We ran HSE06 on CsKUBr6 [F-43m] (remark: doubtful) and found that its calculated Eg is 0.0 eV. We ran HSE06+D3 on a sheet of CuP2BiSe6 [R-3] (1 layer) and found that its calculated Eg is 2.4 eV. In the lab, bulk CuP2BiSe6 (P-31c) shows a band gap of 1.2 eV (powder, 295 K, diffuse reflectance). When Mg₂LaZn₂Sn₂ (112̄0) [R3̄m, no. 166] (11.7 Å thick layer) is calculated with HSE06, the calculated Eg is 0.0 eV. We ran vdW-DF3-opt2 on NbPd₄ [I4/m, no. 87] and found that its calculated Eg is 0.0 eV. We ran HSE06 on the (010) surface of InGaS2Se [Cm] (3.8 Å film) and found that its calculated Eg is 3.2 eV. When BaPt₂Zn₄ [P4₂/mnm, no. 136] is calculated with r2SCAN+D3(BJ), the calculated Eg is 0.0 eV. We ran HSE06 on a two-dimensional (2D) nanosheet of RhMnSe₄ [P2/m, no. 10] (2-layer stack) and found that its calculated Eg is 0.0 eV. When Mn₂AlCoC₄ [C2, no. 5] is calculated with PBEsol, the calculated Eg is 0.0 eV. We ran r2SCAN+D3(BJ)-ATM on VNbO₄ (110) [C2/m, no. 12] (3.7 Å thick layer) and found that its calculated Eg is 0.7 eV. We ran LDA on Ca₂Pd₂Au₃ (100) [C2/m, no. 12] (13.4 Å thick layer) and found that its calculated Eg is 0.0 eV. When Ba₂SrFeSn₂O₉ [P3m1, no. 156] is calculated with MS-PBEl, the calculated Eg is 0.0 eV. When NaCuZrTe₃ [Pnma, no. 62] is calculated with HSE06, the calculated Eg is 0.7 eV. We ran PBEsol on HfZr₂TiS₈ [C222, no. 21] and found that its calculated Eg is 0.0 eV. When Ge₂HfTiO₆ (112̄0) [R3m, no. 160] (8.4 Å thick layer) is calculated with r2SCAN, the calculated Eg is 1.7 eV. When Ti₃Cu (110) [P4/mmm, no. 123] (6.1 Å thick layer) is calculated with HSE06, the calculated Eg is 0.0 eV. When YAuSi [P6̄m2, no. 187] is calculated with PBEsol (remark: doubtful: it relaxed to a cell whose proportions differ from the given one's by over 8%), the calculated Eg is 0.0 eV. When W₂Si₃Ge [Amm2, no. 38] is calculated with optB88-vdW, the calculated Eg is 0.0 eV. When a sheet of Sb4STe5 [C2/m] (1 layer) is calculated with r2SCAN+D3(BJ), the calculated Eg is 0.7 eV. We ran r2SCAN+SOC on Ag₃SeF₂ (010) [Immm, no. 71] (7.7 Å thick layer) and found that its calculated Eg is 0.0 eV. When FeCoNi₆ [Cmcm, no. 63] is calculated with HISS, the calculated Eg is 0.0 eV. We ran HSE06 on TiRh₈ (110) [I4/mmm, no. 139] (17.1 Å thick layer) and found that its calculated Eg is 0.0 eV. When the (110) surface of Cu8In [I4/mmm] (11.0 Å film) is calculated with HSE06, the calculated Eg is 0.0 eV. We ran HSE06 on Mn₆Rh₅Pd (010) [Cmmm, no. 65] (19.1 Å thick layer) and found that its calculated Eg is 0.0 eV. We ran r2SCAN on Pt₂SnBi (112̄0) [P6̄m2, no. 187] (6.4 Å thick layer) and found that its calculated Eg is 0.0 eV. When the (110) surface of La2Si2O7 [C2/m] (11.4 Å film) is calculated with r2SCAN, the calculated Eg is 4.6 eV. We ran HSEsol+SOC on Ga₃AlN₄ (112̄0) [R3m, no. 160] (6.3 Å thick layer) and found that its calculated Eg is 3.0 eV. In experiments on Ga3AlN4 (alloy, P63mc), the band gap is 3.95 eV (film, 106 nm, 300 K, spectroscopic ellipsometry). When the (110) surface of Sc2ZrZn [P4/mmm] (6.8 Å film) is calculated with HSE06, the calculated Eg is 0.0 eV. We ran LDA on a two-dimensional (2D) nanosheet of In₄SeS₃ and found that its calculated Eg is 1.5 eV. When Sc₂Mn₂CoAl [C2/m, no. 12] is calculated with optB86b-vdW, the calculated Eg is 0.0 eV. When NbCo₆Al₅ (010) [Cmmm, no. 65] (18.3 Å thick layer) is calculated with PBEsol, the calculated Eg is 0.0 eV. When Al₂Te₃ [I4₁md, no. 109] is calculated with HSE06, the calculated Eg is 2.4 eV. Experimentally, Al2Te3 (phase not stated) has a band gap of 2.4 eV. When La₂LuScO₆ [P3m1, no. 156] is calculated with sX-LDA, the calculated Eg is 5.1 eV.